{"compound": "defect chalcopyrite cadmium gallium telluride", "space_group": "I-4", "method": "an optimally tuned hybrid with spin-orbit coupling", "theoretical bandgap energy [eV]": 1.86}
{"compound": "rhombohedral Ga1 Sc4 Zn3 (01-18) surface", "space_group": "R-3m", "method": "r2SCAN meta-GGA", "γ_surf [J m-2]": 1.44}
{"compound": "Cu3AsS4", "space_group": "I-42m", "system": "(110) surface", "method": "r2SCAN meta-GGA", "γ_surf [J m-2]": 0.38}
{"compound": "orthorhombic O20 Sn7 Ti3", "space_group": "Cmmm", "method": "HSE06 with independent particles, at long wavelengths", "long-wavelength birefringence in the independent-particle approximation with HSE06 bands": 0.115, "n(0) (HSE06, IPA)": 2.03}
{"compound": "Ba8In2Ga", "space_group": "C2/m", "method": "r2SCAN meta-GGA", "ρ [g/cc]": 4.60, "energy relative to competing phases [meV atom⁻¹]": 0, "cohesive energy [eV per atom]": 2.52, "electronic density of states at the Fermi level N(EF) [per eV per atom]": 0.53}
{"compound": "tetragonal Au2 Ge1 Pd8", "space_group": "P4/mmm", "method": "r2SCAN meta-GGA", "remark": "the magnetic order is undecided", "magnetic moment per atom [Bohr magnetons per atom]": 0.05}
{"compound": "tetragonal Cu2 Ge2 Tm1", "space_group": "I4/mmm", "system": "wavelength: 710, thickness: 10", "method": "r2SCAN meta-GGA", "b* color value (+ yellow, − blue)": 1, "chroma in the L*a*b* color space": 4, "solar absorptance of a flat surface [%]": 44, "luminous transmittance in daylight (10 nm film) [%]": 31, "spectral bandwidth of optical hyperbolicity [eV]": 0.00, "difference in reflectivity between polarization directions at a wavelength of 710 nm [points]": 9}
{"compound": "LaO(O2)", "space_group": "Cmcm", "method": "r2SCAN meta-GGA", "incompressibility [GPa]": 98}
{"compound": "tetragonal Co6 Fe1 Mn1 (112) surface", "space_group": "P4/mmm", "method": "r2SCAN meta-GGA", "γ_surf [J m-2]": 2.32}
{"compound": "cubic Ga5 Mg1 O8", "space_group": "F-43m", "method": "r2SCAN meta-GGA", "incompressibility [GPa]": 182}
{"compound": "trigonal Co2 Ga3 (11-20) surface", "space_group": "P-3m1", "system": "non-spin-polarized", "method": "DFT-LDA", "γ_surf [J m-2]": 1.77}
{"compound": "tetragonal In3 Sb1 Se2 (112) surface", "space_group": "I4/mmm", "method": "r2SCAN+rVV10", "work function φ [eV]": 4.28}
{"compound": "Cu2CdGeSe3S", "space_group": "Cm", "method": "r2SCAN meta-GGA", "largest eigenvalue of κ_lat (r2SCAN, phonon BTE, T = 300 K) [W/(m K)]": 4.40}
{"compound": "AlB2-type MgB2", "space_group": "P6/mmm", "method": "GGA-PBEsol", "magnetic moment per atom [Bohr magnetons per atom]": 0.00}
{"compound": "rhombohedral S1 Sb2 Se2", "space_group": "R-3m", "method": "r2SCAN meta-GGA", "incompressibility [GPa]": 25}
{"compound": "Ti4NbC4", "space_group": "C2/m", "system": "(101) surface", "method": "r2SCAN meta-GGA", "work function φ [eV]": 3.72}
{"compound": "tetragonal thulium orthovanadate (TmVO4)", "space_group": "I4_1/amd", "method": "r2SCAN meta-GGA", "remark": "4f moments left out", "magnetic moment per atom [Bohr magnetons per atom]": 0.00}
{"compound": "Ca2InTaO6", "space_group": "R3", "system": "(01-15) surface", "method": "r2SCAN meta-GGA", "γ_surf [J m-2]": 1.45}
{"compound": "tetragonal In1 K1 Se2", "space_group": "I-42d", "method": "HSE06+D3", "theoretical lowest direct bandgap [eV]": 2.26, "ρ [g/cc]": 4.27, "energy relative to competing phases [meV atom⁻¹]": 71, "experiment": "In1 K1 Se2 (C2/c): band gap 2.71 eV (film, UV/visible spectroscopy)"}
{"compound": "calcia (CaO)", "system": "temperature: 300", "method": "r2SCAN meta-GGA", "r2SCAN BTE lattice thermal conductivity along c at 300 K [W/(m K)]": 28.29, "experiment": "thermal conductivity 14 W/(m K) (ceramic, pore-free)"}
{"compound": "tetragonal La1 Sc1 Si1", "space_group": "I4/mmm", "method": "Meep, on r2SCAN", "wire-grid extinction ratio (ER) at λ = 248 nm [dB]": 29.1, "TM transmittance of the wire-grid polarizer at 248 nm [%]": 45}
{"compound": "monoclinic Ca1 O12 Sr3 Ti4 (20-3) surface", "space_group": "C2", "method": "r2SCAN+rVV10", "ionization potential [eV]": 5.74}
{"compound": "ZnAlPS", "space_group": "R3m", "method": "r2SCANh", "theoretical bandgap energy [eV]": 3.08}
{"compound": "orthorhombic Au1 Hg1 Mg4", "space_group": "Pmc2_1", "method": "r2SCAN meta-GGA", "electrical resistivity at 300 K [μΩ cm]": 9.6}